{"compound": "wurtzite AlN", "space_group": "P63mc", "method": "r2SCAN, harmonic", "min ω_opt(Γ) (r2SCAN, < 0 if imaginary) [cm⁻¹]": 250, "highest Γ-point phonon frequency without LO-TO splitting (r2SCAN) [cm⁻¹]": 740, "lowest cell-doubling phonon frequency (r2SCAN, negative if imaginary) [cm⁻¹]": 181, "r2SCAN most negative phonon frequency (0 if no imaginary modes) [cm⁻¹]": 0, "maximum phonon frequency (r2SCAN) [cm⁻¹]": 924, "avg. phonon freq. (DFT, r2SCAN) [cm⁻¹]": 532, "measured": "AlN (F-43m): highest zone-centre phonon 646 cm⁻¹ (film, infrared spectroscopic ellipsometry)"}
{"compound": "Ga27As26S", "space_group": "F-43m", "method": "DFT (r2SCAN)", "density [g cm⁻³]": 5.20, "E_compound − E_competing phases [meV/atom]": 23, "cohesive energy per atom [eV/atom]": 3.30, "DOS at the Fermi level [per eV per atom]": 0.08}
{"compound": "Au2HfAl", "space_group": "Fm-3m", "method": "r2SCAN+rVV10", "formation energy from the elements [eV/atom]": -0.52}
{"compound": "Zn16OS15", "space_group": "I-43m", "method": "DFT (r2SCAN)", "K0 [GPa]": 81}
{"compound": "NbSi31", "space_group": "I-43m", "system": "(321) facet", "method": "DFT (r2SCAN)", "remark": "perhaps lowered by a distortion", "surface formation energy [J/m²]": 1.50}
{"compound": "Cu26Mg", "space_group": "Fm-3m", "method": "DFT (r2SCAN)", "average volume per atom [Å^3/atom]": 11.6}
{"compound": "Heusler AlZrCu2", "system": "(221) facet", "method": "r2SCAN+rVV10", "electron work function [eV]": 3.81}
{"compound": "La3TlO", "space_group": "Pm-3m", "method": "r2SCAN+rVV10", "density [g cm⁻³]": 8.19, "E_compound − E_competing phases [meV/atom]": -59, "cohesive energy per atom [eV/atom]": 5.15, "DOS at the Fermi level [per eV per atom]": 0.57}
{"compound": "GeSi31", "space_group": "I-43m", "system": "(100) facet, a different cut", "method": "DFT (r2SCAN)", "remark": "may be polar", "surface formation energy [J/m²]": 1.59}
{"compound": "BaAlSiH", "space_group": "P3m1", "system": "(01-11) surface", "method": "r2SCAN+rVV10", "remark": "may be polar", "surface formation energy [J/m²]": 1.03}
{"compound": "high-temperature monoclinic BiPO4", "method": "DFT (r2SCAN)", "formation energy from the elements [eV/atom]": -2.09, "measured": "BiPO4 (monoclinic, P21/c): formation enthalpy -2.026 eV/atom"}
{"compound": "YGeI", "space_group": "P-3m1", "method": "r2SCAN+rVV10", "net magnetic moment μ [Bohr magnetons per atom]": 0.00}
{"compound": "AgBa2O2Br", "space_group": "R-3m", "system": "(10-14) facet", "method": "r2SCAN+rVV10", "surface formation energy [J/m²]": 0.49}
{"compound": "β-MoB2", "method": "r2SCAN+rVV10", "formation energy from the elements [eV/atom]": -0.46, "measured": "MoB2 (hexagonal, P6/mmm): formation enthalpy -96.2 kJ/mol (298 K)"}
{"compound": "AuSc2", "space_group": "Pnma", "system": "(112) facet", "method": "DFT (LDA)", "electron work function [eV]": 3.80}
{"compound": "FeSi31", "space_group": "I-43m", "method": "DFT (r2SCAN)", "formation energy from the elements [eV/atom]": 0.08}
{"compound": "GaBaGeH", "space_group": "P3m1", "method": "hybrid DFT (HSE06)", "computed minimum direct band gap [eV]": 0.95}
{"compound": "MgLu8Na7S16", "space_group": "R-3m", "method": "hybrid DFT (HSE06)", "density [g cm⁻³]": 5.13, "E_compound − E_competing phases [meV/atom]": 24}
{"compound": "FeMg26O27", "space_group": "Fm-3m", "method": "hybrid DFT (HSE06)", "computed band-gap energy [eV]": 3.94}
{"compound": "GaBaSiH", "space_group": "P3m1", "method": "DFT (r2SCAN)", "density [g cm⁻³]": 4.72, "E_compound − E_competing phases [meV/atom]": -10, "cohesive energy per atom [eV/atom]": 3.50}
{"compound": "CuBa2O2I", "space_group": "R-3m", "system": "(0001) facet", "method": "r2SCAN+rVV10", "surface formation energy [J/m²]": 0.52}
{"compound": "CaIr2Si2", "space_group": "I4/mmm", "system": "(001) surface, another cut", "method": "r2SCAN+rVV10", "electron work function [eV]": 2.23}
{"compound": "Ga2Mg2Y", "space_group": "P4/mmm", "system": "(111) facet", "method": "DFT (r2SCAN)", "surface formation energy [J/m²]": 0.92}
{"compound": "AgSr2O2Br", "space_group": "R-3m", "system": "(10-14) facet", "method": "r2SCAN+rVV10", "surface formation energy [J/m²]": 0.63}